Calculated properties

DFT-PBEsol run on MgPtCuIn (F-43m, No. 216) (remark: without LO-TO splitting) finished: highest phonon wavenumber at q = 0 (without LO–TO splitting) = 258 cm⁻¹
DFT-PBEsol run on Na5Ge2 (R-3m) (remark: without LO-TO splitting) finished: highest phonon wavenumber at q = 0 (without LO–TO splitting) = 199 cm⁻¹
MACE-MPA-0 (machine-learned potential) run on InB3Sb2As2 (Amm2, No. 38), under biaxial strain of -1.5% in the (001) plane (remark: without LO-TO splitting) finished: highest phonon wavenumber at q = 0 (without LO–TO splitting) = 464 cm⁻¹
DFT-HSE06 run on Sr4SnS5 (R-3m, No. 166) (remark: without LO-TO splitting) finished: highest phonon wavenumber at q = 0 (without LO–TO splitting) = 279 cm⁻¹
DFT-r2SCAN run on AgCu2AsS4 (I-42m, No. 121) (remark: without LO-TO splitting) finished: highest phonon wavenumber at q = 0 (without LO–TO splitting) = 345 cm⁻¹
DFT-HSE06 run on wurtzite boron phosphide (remark: without LO-TO splitting) finished: highest phonon wavenumber at q = 0 (without LO–TO splitting) = 839 cm⁻¹; vs experimental value: BP (zinc blende, F-43m): highest zone-centre phonon 794 cm⁻¹ (300 K, Raman scattering)
non-SCC DFTB (tight binding) run on silicon dioxide (P6322, No. 182), +2.4% [0001] uniaxial strain (remark: without LO-TO splitting) finished: highest phonon wavenumber at q = 0 (without LO–TO splitting) = 1195 cm⁻¹; vs experimental value: unstrained SiO2 (rutile (stishovite), P42/mnm): highest zone-centre phonon 967 cm⁻¹ (Raman scattering)
MACE-MPA-0 (machine-learned potential) run on CsHO (Cmc21, No. 36), under biaxial strain of -1.5% in the (001) plane (remark: without LO-TO splitting) finished: highest phonon wavenumber at q = 0 (without LO–TO splitting) = 3547 cm⁻¹
PET-OMat-S+D3(BJ) (machine-learned potential) run on Cd5S2SeTe2 (I-4m2) (remark: without LO-TO splitting) finished: highest phonon wavenumber at q = 0 (without LO–TO splitting) = 260 cm⁻¹
DFT-r2SCAN run on RbKMgH4 (I4mm), at 5 GPa (remark: without LO-TO splitting) finished: highest phonon wavenumber at q = 0 (without LO–TO splitting) = 1347 cm⁻¹
DFT-HSE06 run on BeCd4Se3Te2 (Imm2, No. 44), at 3 GPa (remark: without LO-TO splitting) finished: highest phonon wavenumber at q = 0 (without LO–TO splitting) = 465 cm⁻¹
DFT-HSE06 run on LaRhSi (P4/nmm, No. 129), fixed CaRhSi cell (remark: without LO-TO splitting) finished: highest phonon wavenumber at q = 0 (without LO–TO splitting) = 346 cm⁻¹
DFT-r2SCAN run on LaYMo2N6 (Amm2, No. 38) (remark: without LO-TO splitting) finished: highest phonon wavenumber at q = 0 (without LO–TO splitting) = 945 cm⁻¹
DFT-PBEsol run on BaCl4 (P-1) (remark: without LO-TO splitting) finished: highest phonon wavenumber at q = 0 (without LO–TO splitting) = 382 cm⁻¹
PET-MAD-S 1.6 (machine-learned potential) run on CsInCl2 (R-3m) (remark: without LO-TO splitting) finished: highest phonon wavenumber at q = 0 (without LO–TO splitting) = 137 cm⁻¹
rVV10 run on AuIn2SbTe2 (I-4m2, No. 119) (remark: without LO-TO splitting) finished: highest phonon wavenumber at q = 0 (without LO–TO splitting) = 165 cm⁻¹